(114) BiLa₂ surface (I4/mmm); r2SCAN; work function: 2.8 eV
SnGe₂O₆ (P3̄1m); r²SCAN+rVV10; density: 6.61 g/cm³; cohesive energy: 5.09 eV/atom
(010) GaAgSeS surface (Cc), atoms: as cut; band alignment in G0W0 (on r²SCAN's bands); ionisation energy by G0W0: 6.15 eV; electron affinity by G0W0: 4.23 eV
Pd₂Se₃ (R3̄m); r²SCAN+rVV10; density: 7.65 g/cm³; energy above competing phases: 46 meV/atom; cohesive energy: 3.70 eV/atom; states at Fermi level: 0.32 per eV per atom
(112) CrCuO₄ surface (Cmcm); r²SCAN+U+rVV10; surface energy: 0.6 J/m2
(112̄2) GaPtZr surface (P6̄2c); r2SCAN; adsorption energy of F by r2SCAN: -2.169 eV
Ga₃Hg₂Cu₃Te₈ (P4̄); r²SCAN+rVV10; volume: 29 Å³/atom
Al₂Ba₄NaB₈O₁₈Cl₃ (P4₂nm); r2SCAN; energy of formation: -2.9 eV/atom
(100) cubic antiperovskite BiCa₃N surface; r²SCAN+rVV10 (remark: may be polar); surface energy: 1.1 J/m2
Zr₅CN₄ (R3̄m); PBEsol; energy of formation: -1.7 eV/atom
CdHg₂Te₂S (Cmc2₁), point defect Fᵢ; r²SCAN+rVV10, against HSE06's band edges; defect's donor level, below the conduction-band bottom: 0.40 eV; defect's acceptor level, above the valence-band top: 0.27 eV; defect's deepest level, from the nearer band edge: 0.27 eV
Ga₅MnV (Cmmm); r2SCAN; bulk modulus: 108 GPa
GaHgLa (P6̄m2); r2SCAN; energy of formation: -0.6 eV/atom
Ga₃Mn₅ (P4/mmm); r2SCAN; shear modulus: 58 GPa; Young's modulus: 138 GPa
(101) Fe₄Mn surface (Fmmm); r2SCAN; work function: 3.7 eV
(101̄0) Ni₆NdGe₄ surface (P6̄m2), NSP calculation; LDA; surface energy: 1.8 J/m2
Pt₂Ge₅ (C2/c); LDA; energy of formation: -0.3 eV/atom
VZr₄O₈ (C2); r²SCAN+U+rVV10; calculated band gap: 0.0 eV
Zn₂GdLiGe₂ (P3̄m1); r2SCAN; bulk modulus: 74 GPa
orthorhombic inverse perovskite Ca₃GeO (Pnma); HSE06; calculated least direct gap: 0.68 eV; calculated band gap with spin-orbit coupling: 0.63 eV; vs experiment: Ca3GeO (Imma): band gap = 0.8 eV (powder, diffuse reflectance)
Fe13Ni3 (Amm2), (100) surface; r2SCAN; surface energy: 2.5 J/m2
breyite (CaSiO₃) (P1̄); r2SCAN; density: 3.08 g/cm³; energy above competing phases: 14 meV/atom; cohesive energy: 6.32 eV/atom; vs experiment: density = 2.905 g/cm³ (wollastonite, triclinic)
MoTiS₃ (P2₁/m); HSE06; calculated band gap: 0.0 eV
ScZnCsSe₃ (Cmcm); r²SCAN+rVV10; energy of formation: -1.6 eV/atom
(100) Bi₅Pt₂ surface (C2/c); r2SCAN; work function: 4.2 eV
(100) TiZnN₂ surface (Pna2₁); G₀W₀@r²SCAN, with the vacuum from r²SCAN; electron affinity by G0W0: 1.90 eV; ionisation energy by G0W0 at the most stable face: 5.51 eV
In₂SbAs (P4̄m2); r2SCAN; shear modulus: 25 GPa; Young's modulus: 64 GPa
(101) fct PtCo surface; r²SCAN+rVV10; surface energy: 2.2 J/m2
Al₅Fe₁₂Dy₂ (R3m); r2SCAN (remark: 4f moments left out); largest atomic moment: 2.77 μB; magnetisation: 1.24 T; size of the spin polarisation at Fermi level: 29 %; lead of parallel spins over the best other order: 56 meV per magnetic atom
Sn₄In₈Cd₃CoAs₁₆ (I4̄m2); r²SCAN+rVV10; energy of formation: -0.2 eV/atom
ordered inverse spinel TiZn₂O₄, point defect Vac_Zn; r²SCAN, against HSE06's band edges; defect's donor level, below the conduction-band bottom: 3.29 eV; defect's acceptor level, above the valence-band top: 0.87 eV; defect's deepest level, from the nearer band edge: 0.87 eV
Co₁₆Hf₆Ge₇ (Fm3̄m); r²SCAN+rVV10; energy of formation: -0.4 eV/atom